Simulation summary

crystal  space group  system  experimental value  functional  remark  result
orthorhombic LiMgTlO3  Imm2  -  -  r²SCAN  -  volume 11.1 Å^3/atom
tetragonal CaMnRhP2  I-4m2  -1% uniaxial strain along [100]  -  GGA-PBEsol  without LO-TO splitting  top zone-centre optical mode 402 1/cm
monoclinic ZrS3  P21/m  +1.5% uniaxial strain along [100]  -  rev-vdW-DF2  -  volume 21.0 Å^3/atom
orthorhombic CoB  Pnma  -0.8% biaxial strain in the (001) plane  unstrained CoB (Pnma): volume 7.86 Å³/atom (diffraction)  GGA-PBEsol  -  volume 7.4 Å^3/atom
Ca2YLuCo4Ge4  C2/m  -  -  N12  -  N(E) within ~0.4 eV of EF 0.822 states/eV per atom
Cd5S4Se  I-4  -  -  GGA-PBEsol  -  elastic modulus C13 53.01 GPa; elastic modulus C33 72.12 GPa; elastic modulus C44 25.41 GPa; Poisson's ratio (Voigt–Reuss–Hill average) 0.368; longitudinal sound speed in the polycrystalline material 4.040 km s⁻¹; polycrystalline transverse sound velocity 1.845 km s⁻¹
In3AlAs3Sb  R3m  -  -  MACE-MPA-0 (machine-learned potential)  -  formation energy per atom -0.21 eV/atom
triclinic TiGe3N4O2  P1  -  -  r²SCAN  -  avg. distance from Ti to its 4 NNs 1.879 angstrom